formula; space group; case; method; remark; result; observed
CaBe2Ge2; P4/nmm; (1 0 0) face, 8.1 Å thin film; LDA; doubtful: the k-mesh, or the interpolation on it, may be too coarse; DOS near EF (about ±0.2 eV) 0.286 states/eV per atom; -
In2GaSb3; P3m1; (11-20) face, 4.5 Å thin film; PBEsol; -; E_surf 0.4 J/m²; -
D023 ZrAl3; I4/mmm; -; r2SCAN; -; formation energy -0.5 eV per atom; formation enthalpy = -196 kJ/mol (Knudsen effusion)
NaLiSbNbO6; R3; substitutional titanium on the antimony site (TiSb), site fraction 1/4; PBE0; -; theoretical occupied-unoccupied gap 0.000 eV; -
Ba2ZrTaO6; Fm-3m; -; PBEsol; -; "polycrystalline transverse sound velocity 3.497 km/s; θD^el 480.6 K"; -
ZrSnGe4Si2O16; Cm; -; r2SCAN; -; V/N 10 Å^3/atom; -
Li2BaGa2; I4/mmm; -; rSCAN; doubtful: it includes the strain energy of another functional's geometry; formation energy -0.3 eV per atom; -
polar orthorhombic ZrO2; -; (1 0 0) face, 5.3 Å thin film; HSE06; doubtful: the cells may differ in a second way, such as a distortion that only some of them made, so their differences needn't come from the stated change; theoretical VBM–CBM gap 5.3 eV; bulk ZrO2 (phase not stated): band gap = 5.8 eV (indirect)
ordered Sn0.5Si0.5O2; I41md; -; MACE-MPA-0+D3(BJ) (machine-learned potential); -; θD^el 608.9 K; -
zincblende CdO; -; (1 1 0) face, 9.1 Å thin film; r2SCAN+D4; -; ionization energy 5.8 eV; -
theta-Al2O3; C2/m; -; PBE0@PBE; -; theoretical minimum direct band gap 7.386 eV; Al2O3 (α, R-3c): band gap = 8.8 eV (300 K)
BiSbSeTe2; R3m; 2D sheet, thickness 1 layer; HSE06; -; theoretical VBM–CBM gap 1.2 eV; -
TcNi3; Pm-3m; -; PBEsol; -; V/N 11 Å^3/atom; -
MnTiSe3; R3m; 2D sheet, thickness 1 layer; rev-vdW-DF2; not the ground state; "DOS near EF (about ±0.2 eV) 0.667 states/eV per atom; spin polarization ratio near the Fermi energy 51.48 %; maximum spin magnetic moment on a single atom 3.892 μ_B"; -
W2MoSi6; C222; (001) surface, 19.8 Å film; SevenNet-0 (machine-learned potential); -; E_surf 1.1 J/m²; -
YbBiSb; Amm2; -; PET-OMat-S (machine-learned potential); -; formation energy -0.5 eV per atom; -
InTe; -; substitutional antimony on the tellurium site (SbTe) in a sheet, site fraction 1/18; PBEsol; -; "net μ_spin per cell 1 μ_B; maximum spin magnetic moment on a single atom 0.391 μ_B"; -
ordered Mg0.5Cd0.5O; P4/mmm; (1 1 0) face, 4.6 Å thin film; PET-OMAD-S (machine-learned potential); -; E_surf 0.6 J/m²; -
SrZnPF; P4/nmm; substitutional germanium on the phosphorus site (GeP), site fraction 1/8; mBJ; doubtful; "net μ_spin per cell 0.333 μ_B; maximum spin magnetic moment on a single atom 0.090 μ_B"; -
In3As2Sb; I-4m2; substitutional selenium on the antimony site (SeSb), site fraction 1/5; r2SCAN; doubtful; energy of substitution -0.7 eV; -
Fe; Fm-3m; (111) surface, 9.8 Å film; EAM (force field); -; E_surf 1.4 J/m²; Fe (phase not stated): mean surface energy = 2.1 J/m² (generally measured just below melting point)
ZrNbN2; P-6m2; (11-20) face, 4.6 Å thin film; r2SCAN; -; DOS near EF (about ±0.2 eV) 0.711 states/eV per atom; -
C54 TiGe2; Fddd; (0 0 1) face, 10.9 Å thin film; LDA; -; DOS near EF (about ±0.2 eV) 0.766 states/eV per atom; -
ScGa2PO7; Cm; -; SevenNet-0 (machine-learned potential); -; highest phonon frequency at q = 0 for the cell used in the calculation 1037 cm⁻¹; -
lithium niobite (LiNbO2); -; with +1% equibiaxial strain applied parallel to (0001); LDA; -; "theoretical largest spacing between adjacent energy levels near the Fermi level 1.534 eV; theoretical occupied-unoccupied gap 1.534 eV"; -
HfO2; P42/nmc; (100) surface, 3.6 Å film; r2SCAN; doubtful: it includes the strain energy of another functional's geometry; E_surf 1.1 J/m²; -
BiSbTe3; R3m; 2D sheet, thickness of 2 layers; HSE06@PBE; doubtful; ionization energy 4.9 eV; -
Ag2Cu2Al; I4mm; neutral copper monovacancy (VCu) (8-fold site), 25-atom simulation cell, with respect to the elemental phases; LDA; doubtful: it includes the strain energy of another functional's geometry; E_form 0.7 eV; -
Li6SbBi; R-3m; neutral bismuth-on-antimony antisite (BiSb), -0.5% biaxial strain in the (0001) plane (cubic {111}), 32-atom supercell; PBEsol; -; "average outward displacement of the defect's nearest neighbors 0.027 Å; max. displacement of host atoms 0.028 Å"; -
4H-GaSe; -; 2D sheet, thickness of 2 layers; GLLB-SC; -; hole eff. mass (directional harmonic avg.) 2.945 m₀; -
TaC; -; thin film exposing the (11-20) face, ≈11 Å thick, C → Ge substitution at the outermost C sites; PBEsol; -; "average nearest-neighbor distance 2.279 Å; height difference Δz between the highest and lowest atoms 10.62 Å; substituent–host nearest-neighbor distance in the film 2.772 Å"; -
TaW; Cmmm; (010) surface, 11.4 Å film; PBEsol; -; "average nearest-neighbor distance 2.734 Å; geometric slab thickness excluding atomic radii 9.184 Å; shortest interatomic distance 2.684 Å"; -